Simulation summary

lanthanum yttrium oxide (LaY3O6) (space group R3, rhombohedral) (-1.2% (0001) biaxial strain) was studied in PBEsol, where its unit-cell parameter a equals 5.788 Å, its unit cell dimension c equals 15.23 Å, its ρ equals 5.657 g/cm3, its average nearest-neighbor distance ⟨dNN⟩ equals 2.223 Å, its shortest Y nearest-neighbour distance equals 2.202 Å and its maximum distance from Y to its first-shell neighbors equals 2.327 Å.
sodium tetrahydroxoborate (space group P2_1/c, monoclinic) (at a pressure of 0.5 GPa) was studied in PBE+D3(BJ), where its mh* (harmonic average over directions) equals 6.512 m0.
Zn2SeTe (space group P3m1) was studied in PBEsol0, where its calculated lowest direct bandgap equals 2.122 eV. Experiment gives ZnSe0.5Te0.5 (alloy, F-43m) a band gap of 2.3 eV.
Cd3HgSTe3 (space group Pmm2) was studied in PBEsol (remark: doubtful: the gap is so narrow that the bands may be crossed or inverted), where its calculated lowest direct bandgap equals 0.066 eV.
ordered Ga0.6Al0.4N (space group R3m, rhombohedral) was studied in r²SCAN+rVV10, where its mh* (harmonic average over directions) equals 0.573 m0.
Within PBEsol, La2Sb2TeSe (space group P2_1/m, monoclinic) (at a pressure of 3 GPa) is found to have a volume of 27.4 A^3/atom.
CsLaTiNbO6 (space group F-43m) was studied in SevenNet-0 (machine-learned potential), where its min. optical phonon freq. at Γ (imag. as negative) equals -171.7 cm⁻¹.
mixed-valence perovskite AuCsI3 (-2.4% (100) biaxial strain) was studied in r2SCAN, where its calculated lowest direct bandgap equals 0.810 eV. Experiment gives unstrained AuCsI3 (mixed-valence double perovskite, I4/mmm) a band gap of 1.31 eV (direct).
Within HSE06, ordered Ge0.25Si0.75O2 (space group C2, monoclinic) (+0.8% (001) biaxial strain) is found to have a calculated lowest direct bandgap of 6.919 eV.
Within PBEsol, ordered Si0.125Ge0.875 (space group P3m1, trigonal) (-1.5% axial strain in the [0001] direction) (remark: without LO-TO splitting) is found to have a top zone-centre optical mode of 385 cm⁻¹.
Within r2SCAN, SnGeO4 (space group P-421m) is found to have a heat of formation of -1.84 eV atom⁻¹.
Within SCAN, the Ru-Ni compound RuNi (space group R-3m, rhombohedral) (-1.6% (0001) biaxial strain) is found to have a near-Fermi-level density of states (DOS, window half-width ≈ 0.2 eV) of 1.038 states/eV per atom and a ⟨vF⟩ of 4.388 10⁵ m/s.
scheelite hafnium germanate was studied in PBE (remark: doubtful: the k-points may have missed a band edge, or a crossing of bands), where its calculated electronic band gap equals 4.11 eV.
NaGe3P3 (space group Pmc2_1, orthorhombic) (-1% (001) biaxial strain) was studied in PBE+D3, where its calculated electronic band gap equals 1.14 eV. As measured, unstrained NaGe3P3 (Pmc21) has a band gap of 2.06 eV (powder, diffuse reflectance).
Within PBEsol, an atomically thin sheet of ordered SnS1.5Se0.5 (+6% uniaxial strain along the shortest lattice vector, other dimensions fixed) is found to have an electron affinity (EA) of 5.58 eV.
manganese molybdenum silicide (MnMoSi2) (space group P2_1, monoclinic) was studied in PBE, where its near-Fermi-level density of states (DOS, window half-width ≈ 0.2 eV) equals 0.782 states/eV per atom, its spin polarization around the Fermi energy equals -1.01 % and its maximum spin magnetic moment on a single atom equals 1.652 Bohr magnetons.